{"compound": "Ca3La", "space_group": "P4/nmm", "method": "r2SCAN meta-GGA", "atomic volume [Å³/atom]": 41.8}
{"compound": "Ba2YAlTe5", "space_group": "Cmc21", "system": "(061) surface", "method": "r2SCAN meta-GGA", "remark": "may be polar", "surface energy per unit area [J m-2]": 0.45}
{"compound": "Ra5Nb2O10 (radium niobium oxide)", "space_group": "Cmc21, orthorhombic", "method": "r²SCANh", "theoretical band gap [eV]": 3.74}
{"compound": "MgAl2SiN4", "space_group": "Pmn21", "method": "DD-RSH-CAM", "theoretical minimum direct energy gap less the fundamental gap with the dielectric-dependent range-separated hybrid DD-RSH-CAM [eV]": 0.14}
{"compound": "Sc-Hf-Rh compound ScHfRh2", "space_group": "I4/mmm, tetragonal", "system": "(213) surface plane", "method": "r2SCAN meta-GGA", "vacuum work function [eV]": 3.72}
{"compound": "Cu2HgGeTeS3", "space_group": "Cm, monoclinic", "system": "temperature: 300", "method": "r2SCAN meta-GGA", "lattice thermal conductivity along the most conductive direction at room temperature (BTE, r2SCAN) [W/m·K]": 1.35, "average LTC at room temperature excluding isotope scattering, from r2SCAN Boltzmann transport calculations [W/m·K]": 1.22, "Γ_4ph/Γ_total of heat-carrying phonons at room temperature (r2SCAN, BTE) [%]": 29.4, "phonon mean-free-path at a normalised accumulated thermal conductivity of 0.5 at room temperature (Peierls–Boltzmann equation, r²SCAN) [nm]": 43.0, "lattice thermal conductivity along the a axis at room temperature from the Boltzmann transport equation with r2SCAN [W/m·K]": 1.33, "BTE-calculated b-direction phonon thermal conductivity κ_ph at room temperature in r2SCAN [W/m·K]": 1.35}
{"compound": "Sc3SbTe3", "space_group": "P21/m, monoclinic", "method": "r²SCAN+rVV10", "bulk modulus [GPa]": 47}
{"compound": "Al2Se3 (aluminum selenide)", "space_group": "Cc, monoclinic", "method": "r2SCAN meta-GGA", "atomic volume [Å³/atom]": 25.4, "experimental value": "volume 24.63 Å³/atom (diffraction)"}